Simulation summary

Task: estimate the DFT-PBEsol result for Ag6La2Ca (space group No. 191).
Answer: V/N 23.1 Å³ per atom

Q: What does PET-MAD-S 1.6 (machine-learned potential) give for RuIn3 (space group P42/mnm) (+0.5% uniaxial strain along [100])?
A: The V/N is 22.3 Å³ per atom.

Q: What does r2SCAN+D3(BJ) give for NS2 (space group P42nm) (at 4 GPa)?
A: The V/N is 16.5 Å³ per atom.

In the lab, unstrained ZnNa2Br4 (Pnma) shows a volume of 29.81 Å³/atom (diffraction).
Q: What does hybrid DFT (HSE06) give for ZnNa2Br4 (space group No. 65) ((001) plane strained biaxially by -1%)?
A: The V/N is 28.3 Å³ per atom.